First-principles data

Formula & Space group & Case & Method & Computed band gap [eV] & lab value \\
\hline
NaLiS$_{2}$ & P3m1, no. 156 & under biaxial strain of +1.5% in the (0001) plane & HSE06@PBE & 2.34 & - \\
Se (selenium) & P3$_{2}$21, no. 154 & - & HSE06@PBE & 1.86 & Se (hexagonal, P3121): band gap 1.74 eV (300 K) \\
MgZnO$_{2}$ & P3m1, no. 156 & P3m1-ordered, unlike-pair fraction 12% & PBE & 1.31 & Mg0.5Zn0.5O (alloy): band gap 4.5 eV (film, metastable solid solution) \\
rhombohedral perovskite BiAlO$_{3}$ & - & under an applied pressure of 10 GPa & r²SCAN & 3.27 & - \\
ZrCl$_{4}$ (zirconium tetrachloride) & P2/c, no. 13 & applied [001]–[010] shear of +3.6% & optB88-vdW & 3.54 & - \\
ilmenite cadmium titanate & - & under biaxial strain of +1% in the (0001) plane & PBEsol & 2.99 & CdTiO3 (R-3): band gap 3.98 eV (film, 125.07 nm, UV-Vis transmission) \\
NbF5 & I4/m & - & HSE06@PBE & 6.99 & - \\
W$_{4}$Se$_{7}$Te & P3m1, no. 156 & -3.6% biaxial strain in (0001), no Poisson relaxation & revPBE & 0.65 & - \\
rhombohedral BaTiO3 & R3m & at 5 GPa & PBEsol & 2.30 & BaTiO3 (tetragonal, P4mm) at ambient pressure: band gap 3.2 eV \\
WMo$_{3}$S$_{8}$ & P-6m2, no. 187 & under biaxial strain of -2.4% in the (0001) plane & LDA & 0.90 & - \\
CuZnO$_{2}$ & P-4m2, no. 115 & under an applied pressure of 4 GPa & PBE & 0.00 & - \\
ScInN2 & P4/mmm & -1.5% uniaxial strain along [001] & GW (G₀W₀@LDA) & 1.40 & - \\